First-principles data

## rhombohedral caesium metaborate (11-20) surface [R-3c]
r²SCAN results
γ_surf: 0.32 J/m^2

## ZnSnN2 [P-4m2]
a fit to the RPA's screening (on r2SCAN's bands) results
reciprocal screening length: 1.35 Å⁻¹

## orthorhombic RbNaCdTe2 [Cmc21]
r2SCAN+rVV10 results
G: 12 GPa
modulus of elasticity: 31 GPa

## cubic SrYPd6B [F-43m]
r²SCAN results
heat of formation: -0.72 eV atom⁻¹

## tetragonal Mg4Po3Se [I-42m]
r²SCAN results
crystal density: 4.93 g/cm³
energy above the convex hull of competing phases: 18 meV atom⁻¹
cohesive energy (E_coh): 2.92 eV atom⁻¹

## triclinic AlRuSi14N32 [P1]
r²SCAN results
maximum atomic magnetic moment μ_max: 1.34 Bohr magnetons
μ0M: 0.00 T
ferromagnetic stabilization energy relative to the lowest competing magnetic order: -5 meV per magnetic atom

## BaGeO3 [P212121]
r²SCAN results
G: 26 GPa
modulus of elasticity: 68 GPa

## monoclinic Rh2CuBi6 [Cm]
r²SCAN results
bulk modulus K: 39 GPa

## monoclinic CuAlTeS [Cc], carriers: holes
HSE06 with spin-orbit coupling where it matters, averaged at 300 K, over all directions results
average hole effective mass (HSE06): 0.62 m₀

## TlInS2 [C2/c]
HSE06 results
theoretical VBM–CBM gap: 2.44 eV
observed: band gap 2.28 eV (layered, fundamental absorption edge)

## triclinic In14NbTe14 [P-1]
HSE06 results
theoretical VBM–CBM gap: 0.49 eV

## triclinic ThPa3NbV4Si3O28 [P1]
HSE06 results
theoretical direct band gap: 4.21 eV

## clinopyroxene NaCrGe2O6
r2SCAN+U results
average volume per atom: 11.4 Å³ per atom
observed: volume 11.41 Å³/atom (295 K, diffraction)

## triclinic (NH4)3RbSn4Cl8F4 [P1]
HSEsol results
average volume per atom: 18.0 Å³ per atom

## monoclinic ZnGaGeN3 (1 1 0) surface [Cc]
r2SCAN+rVV10 results
remark: may be polar
γ_surf: 2.12 J/m^2

## orthorhombic FeVSi2O6 [Pna21]
r2SCAN+U results
energy above the convex hull of competing phases: 39 meV atom⁻¹